Calculated properties

According to rev-vdW-DF2 on r²SCAN+rVV10 geometries, one hafnium atom on an unsupported 1T-SnS2 monolayer with two sulfur vacancies, one on each side, at the closest possible distance (remark: the same calculation in r2SCAN+rVV10 missed its lab check; a lower state that displaces an atom of the sheet isn't counted) has a binding energy at the most stable site, relative to the free atom (positive = bound) of 7.53 eV and a lowest-energy-site energy with respect to an adatom on the pristine monolayer of -0.66 eV. According to HISS, the O-site Cl dopant in amorphous InGaZnO (In/Ga/Zn = 2/1/2) (relative to half a molecule each of Cl2 and O2, electron chemical potential at the CBM, O site with original nearest neighbours Zn at 2.03, 2.08 Å and In at 2.11, 2.25 Å) (remark: a learned potential made the glass; not checked against measurements; one site in one model; includes a lasting rearrangement of the glass) has an E^f (q = +1) of 0.62 eV and an E^f (q = -1) of 2.03 eV. According to TASK on r²SCAN geometries, InGaZnO4 (R3m) with Si on 25% of the Ga sites (3.1×10²¹ cm⁻³) (crystal with Ga and Zn in separate layers, periodic array of neutral dopants, at the undoped r2SCAN lattice, no spin-orbit coupling) (remark: not checked against measurements) has an E_F − E_C (rigid-band approximation, undoped host at the same electron concentration) of 1.899 eV and a DOS at the Fermi level in the rigid-band approximation (undoped host, same electron density) of 3.3e+21 per eV per cm³. According to RPBE//rev-vdW-DF2, CH2C(C)C(C)CH2O* → CH2C(C)C(C)CH2* + O* on Ru(0001) with 11.8 × 10¹⁴ O atoms/cm² present beforehand (1.02 nm² of surface per periodic cell) (remark: not checked against measurements) has a Δ_rE for separately adsorbed species of -1.18 eV. According to GGA-PBEsol, substitutional Mn (Mo site) at the 1/2⟨111⟩ dislocation of edge character in Mo (Im-3m) (b = 1/2⟨111⟩, ξ ∥ ⟨112⟩, (110) glide plane, defect repeated periodically every 7.7 Å along the line) has a distance between Mn and its closest neighboring atom at the core of 2.37 Å, a Löwdin atomic charge of Mn at the dislocation core of 0.29 e, a distance of the lowest-energy site from the dislocation core centre of 0.8 Å and an excess Voronoi volume of its most stable site in the clean dislocation core of -3.3 %. According to r²SCAN+rVV10, the short-circuited V/PbTiO3/V heterostructure (tetragonal P4mm film, all layers (001)-oriented) (17-cation-layer film, TiO2 termination, bcc-V strained to the film lattice, abrupt monodomain model) (remark: this method missed its lab check; the electrode is strained by up to 7.9%; sensitive to the k-mesh; carriers spilled into the film in r2SCAN+rVV10, so barriers and fields reflect a pinned band edge, not the interface; includes any change in the interface's bonding) has a change in electron barrier height on polarisation reversal (pointing away from the electrode minus towards it) of 0.28 eV, a change in electron Schottky barrier height on polarization reversal, scaled to a thick film (P away from minus toward the electrode) of 0.29 eV and a screening length λ_eff of 0.014 Å. At the HSE06 ΔSCF on r²SCAN geometries level, H(i)–Al(Si) in Si2N2O (Cmc2_1) (charge 0, atom: Al with 1 O at 1.70 Å and 3 N at 1.80 to 1.96 Å, part of the defect) (remark: such values missed their lab check, which had only other elements) shows an Al 2p core-level binding energy shift relative to substitutional Al on the Si site in charge state -1 of 1.26 eV. At the r²SCAN level, an O atom (bonded to 3 In; to 3 In and 1 Zn without the defect; 3.32 Å from the defect) at an O vacancy holding one H (charge -1; as H on metal; the missing O was bonded to 3 In and 1 Zn; nearest metals Zn at 1.8 Å, In at 2.2 Å, In at 2.7 Å, In at 2.8 Å and In at 3.4 Å) in amorphous mixed oxide of indium, gallium and zinc in the atomic proportions 2:1:1 (remark: such values missed their lab check; a learned potential made the glass; it may ionize in a larger cell; metals trap two of the electrons, and in HSE06 such forms are almost never as stable as charge +1) shows a ¹⁷O NMR quadrupolar coupling parameter C_Q of 5.08 MHz and an EFG tensor asymmetry of 0.36. At the ωB97M-V/SMD//B3LYP-D4 with no outer waters level, the aqueous species NbO(C2H4NO2)(OH)3⁻ (distorted octahedral, singlet, ligand bound by 1 amine N and 1 carboxyl O; ligand, in any protonation state: glycinate) shows a highest occupied orbital eigenvalue ε_H of -10.014 eV, an ε_LUMO (orbital may be diffuse) of 0.841 eV, a gas-to-solution transfer energy (continuum solvent model) of -320.2 kJ/mol and a dipole moment in the center-of-mass frame of 8.81 D. According to r²SCAN, a Ga atom (bonded to 4 O at 1.82 to 1.87 Å) in amorphous In-Ga oxide (In:Ga = 1:1) (defect-free, quenched sample 1) (remark: such values missed their lab check; a learned potential made the glass) has a C_Q (e²qQ/h) of ⁷¹Ga of 18.2 MHz and an EFG tensor asymmetry of 0.58. Measurements on CuF2 (P21/c) find a formation enthalpy of -544 kJ/mol, or -1.88 eV/atom (298 K, thermochemical tables). At the rev-vdW-DF2 level, monoclinic CuF2 (remark: not checked against measurements; open d shells are described poorly without a U) shows an E_form of -1.59 eV atom⁻¹. According to rev-vdW-DF2, C in place of one Si atom 6.1 Å below the Si-terminated CoSi2(111) surface (remark: a whole plane shifted sideways, so it may depend on the slab's size) has a z(C) − z(top atoms of clean surface) of -6.30 Å, a C off-centering distance of 0.48 Å, a C–Co NN distance of 1.98 Å, a C–Si NN distance of 2.22 Å, a C Bader charge of -0.96 e and a largest atomic displacement in the host lattice of 0.71 Å.